Calculated properties

We ran DFT (PBE) on GaAs (No. 194) and found that its formation enthalpy is 0.00 eV atom⁻¹. In experiments on GaAs (F-43m), the formation enthalpy is -17.7 kcal/mol (298 K).
We ran GLLB-SC on Ba2ZrTiO6 (No. 25) (remark: doubtful) and found that its directionally averaged hole effective mass (harmonic mean) is 1.512 mₑ.
We ran DFT (PBE) on ordered Ti0.5Hf0.5 (No. 166) and found that its D(E) averaged from about 0.2 eV below to about 0.2 eV above EF is 1.613 states/eV per atom and its Fermi-surface average of vF is 3.783 10⁵ m/s.
When HfSnSSe3 (No. 156) is calculated with PET-OMat-S+D3(BJ) (machine-learned potential), the formation enthalpy is -0.89 eV atom⁻¹.
When InGaSbAs3 (No. 156) is calculated with DFT (PBE), the D(E) averaged from about 0.2 eV below to about 0.2 eV above EF is 0.177 states/eV per atom.
When CoBi2O4 (No. 135) is calculated with PBE+U, the formation enthalpy is -1.49 eV atom⁻¹.
When Mo3Cr3Ga2 (R32) is calculated with PET-OMat-S (machine-learned potential), the bulk modulus B0 is 216 GPa.
We ran DFT (PBE) on GaN ((0001) biaxial strain, ε = -2%) and found that its (0001) out-of-plane strain is 0.909 %.
When In2AlSbAs2 (I-4m2) (-1% biaxial strain in the (001) plane) is calculated with PET-OMat-S (machine-learned potential), the lowest zone-center optical phonon frequency (negative if imaginary) is 41.56 cm-1.
When CsRb5Au2Ge8 (No. 25) ((001) plane strained biaxially by -2.4%, remaining dimensions unchanged) is calculated with DFT (PBEsol), the avg. NN distance rNN is 2.861 angstrom, the shortest bond length from Cs to its first coordination sphere is 3.481 angstrom and the distance from cesium to the furthest atom in its first coordination sphere is 3.926 angstrom.
When Mn2ZrTiO6 (No. 146) is calculated with SevenNet-0 (machine-learned potential) (remark: without LO-TO splitting), the highest optical phonon frequency at Γ is 605 cm-1.
When an ultrathin sheet of ZnGeI6 is calculated with PBE0@PBE, the ionization energy is 7.17 eV.
We ran DFT (r2SCAN) on ordered GeS0.5Te0.5 (No. 123) and found that its cell volume per atom is 23.4 Å3/atom.
We ran DFT (PBEsol) on Sc2GaAlO6 (P-6m2) (+1.6% uniaxial strain along [0001]) and found that its directionally averaged hole effective mass (harmonic mean) is 1.185 mₑ, its ΔE vs. the undeformed cell is 1.617 meV per atom and its axial stress under uniaxial loading (tensile positive) is 3.337 GPa.
When CuInO2 (No. 160) (at p = 1.5 GPa) is calculated with PBE+D3, the cell volume per atom is 13.8 Å3/atom. Experiment gives CuInO2 (R-3m) at ambient pressure a volume of 13.60 Å³/atom (diffraction).
We ran rSCAN on AlSb (R-3m) (at 8 GPa) and found that its cell volume per atom is 20.4 Å3/atom. When AlSb (F-43m) at ambient pressure is measured, the volume is 28.86 Å³/atom (diffraction).